Calculations on Sn3Si5 in Cmm2 with DFT-PBEsol yield a cell volume per atom of 24.9 A^3/atom.
Calculations on hexagonal TaReS2Te2 in P-6m2 with PBE+D3(BJ) yield a crystal density of 9.018 g/cm^3, a mean nearest-neighbour (NN) spacing of 2.598 angstrom, a lattice parameter a of 3.373 angstrom, a c lattice constant of 12.83 angstrom and a Ta-site bond length averaged over the 6 nearest neighbours of 2.784 angstrom.
Calculations on austenite (Fe) with DFT-PBE (remark: doubtful) yield a single-crystal elastic constant C11 of 335.2 GPa, a single-crystal elastic constant C12 of 150.0 GPa, a Poisson's ratio (Hill) of 0.229 and a longitudinal wave velocity of the polycrystalline aggregate of 6.779 km/s. Experiment gives it a C11 of 154 GPa (γ (fcc), single crystal, 1428 K, adiabatic, approximate) and a C12 of 122 GPa (γ (fcc), single crystal, 1428 K, adiabatic, approximate). Experiment gives Fe (Im-3m) a Poisson's ratio of 0.28 (welded) and a longitudinal speed of sound of 5.85 km/s (polycrystal, 293 K).
With SevenNet-0 (machine-learned potential), we obtain for trigonal NiAl2 in P-3m1 ((0001) biaxial strain, ε = +1.5%) (remark: without LO-TO splitting) a highest phonon wavenumber at q = 0 (without LO–TO splitting) of 405 1/cm.
With DFT-PBEsol, we obtain for tetragonal Ca2TiMnO6 in P4/mmm (remark: not the ground state) a cell volume per atom of 10.8 A^3/atom.
Calculations on tetragonal CaTiO3 in P4mm with CHGNet 0.3.0 (machine-learned potential) yield a cell volume per atom of 12.7 A^3/atom. As measured, CaTiO3 (Pnma) has a volume of 11.18 Å³/atom (diffraction).
With DFT-PBE, we obtain for rhombohedral Tl2CdSe2O6 in R-3m (remark: doubtful) an electron effective mass of 1.04 mₑ.
With PBE+D3(BJ), we obtain for BiVC2 in P63mc a cell volume per atom of 16.6 A^3/atom.
Calculations on orthorhombic Er3NiB5P2 in Cmcm with DFT-PBE (remark: 4f levels left out) yield a calculated band gap on the k-point mesh, which may exceed the true gap (0 if below 0.1 eV) of 0.00 eV.
Calculations on rocksalt ScN in Fm-3m with DFT-PBE (remark: without LO-TO splitting) yield a highest phonon wavenumber at q = 0 (without LO–TO splitting) of 283 1/cm. When ScN (Fm-3m) is measured, the highest zone-centre phonon is 340.7 cm⁻¹ (film, spectroscopic ellipsometry).
Calculations on Ta2TiSi6 in C222 with DFT-r2SCAN yield an electronic density of states near the Fermi level (within about 0.2 eV) of 0.230 states/eV per atom.
Calculations on In2AgCuCl8 in P-4 (on the lattice of Sc2AgCuCl8) with HSEsol yield a calculated smallest direct gap of 2.906 eV.